{"formula": "YBi₂Cu₃O₆", "sg": "C2/m", "xc": "MACE-MPA-0 (machine-learned potential)", "volume [Å³/atom]": 17}
{"formula": "VCo3", "sg": "Pm-3m", "xc": "DFT (LDA)", "volume [Å³/atom]": 10, "measured": "VCo3 (P6/mmm): volume 11.21 Å³/atom (diffraction)"}
{"formula": "mercuric bromide", "sg": "Cmc2₁", "xc": "rev-vdW-DF2", "volume [Å³/atom]": 33, "measured": "volume 32.73 Å³/atom (diffraction)"}
{"formula": "TiNb₄C₄", "sg": "I4/m", "case": "+1% uniaxial strain parallel to [110]", "xc": "PET-MAD-S 1.6 (machine-learned potential)", "volume [Å³/atom]": 12}
{"formula": "TaNbRu2Ni4", "sg": "Pmm2", "xc": "DFT-PBEsol", "volume [Å³/atom]": 13}
{"formula": "ErAuAg₄", "sg": "F-43m", "xc": "PET-OMat-S (machine-learned potential)", "remark": "not the ground state", "volume [Å³/atom]": 20}
{"formula": "Sb₄Se₃Te₃", "sg": "R-3m", "xc": "rev-vdW-DF2", "volume [Å³/atom]": 30}
{"formula": "BeHgZn₂Se₄", "sg": "R3m", "xc": "DFT (r2SCAN)", "volume [Å³/atom]": 23}
{"formula": "Au₂SnP₂", "sg": "P-3m1", "xc": "DFT-PBEsol", "volume [Å³/atom]": 19}
{"formula": "VHfCN", "sg": "R3m", "xc": "DFT-PBEsol", "volume [Å³/atom]": 10}
{"formula": "CrV₂WN₄", "sg": "P-6m2", "case": "+1.5% uniaxial strain parallel to [0001]", "xc": "PET-OMat-S (machine-learned potential)", "volume [Å³/atom]": 9}
{"formula": "delafossite copper aluminum oxide", "sg": "R-3m", "case": "+2% uniaxial strain parallel to [1-100]", "xc": "DFT (r2SCAN)", "volume [Å³/atom]": 10, "measured": "unstrained CuAlO2 (R-3m): volume 10.04 Å³/atom (diffraction)"}
{"formula": "Ba2SrY3Ag3Ga3", "sg": "Imm2", "xc": "HSE12", "volume [Å³/atom]": 28}
{"formula": "IrPtAg₂Al₄", "sg": "P4mm", "xc": "MS-PBEl", "volume [Å³/atom]": 15}
{"formula": "FeGe₆Se₃Te₄", "sg": "R3m", "xc": "r2SCAN+rVV10", "volume [Å³/atom]": 24}
{"formula": "YTaBi₂O₈", "sg": "Immm", "xc": "SevenNet-0 (machine-learned potential)", "volume [Å³/atom]": 15}
{"formula": "In2B2Al3As7", "sg": "R3m", "case": "-3% biaxial strain in the (0001) plane", "xc": "GFN1-xTB (tight binding)", "volume [Å³/atom]": 20}
{"formula": "TaPt2S4Te2", "sg": "C2/m", "xc": "DFT-PBEsol", "volume [Å³/atom]": 22}
{"formula": "ScAgSn₂Se₄", "sg": "P-1", "case": "P-1-type ordering", "xc": "DFT-PBEsol", "volume [Å³/atom]": 24}
{"formula": "BeCu2SiS4", "sg": "I-4", "xc": "DFT (r2SCAN)", "volume [Å³/atom]": 17}
{"formula": "Mo3S3Se2Te", "sg": "Cm", "xc": "r2SCAN+D3(BJ)", "volume [Å³/atom]": 20}
{"formula": "ZnSnBr6", "sg": "R-3", "xc": "DFT-PBEsol", "volume [Å³/atom]": 27}
{"formula": "In2SnGeGa2S6", "sg": "Amm2", "xc": "DFT-PBEsol", "volume [Å³/atom]": 20}
{"formula": "Ga7P2Bi2Sb3", "sg": "R3m", "case": "at 6 GPa", "xc": "optPBE-vdW", "volume [Å³/atom]": 26}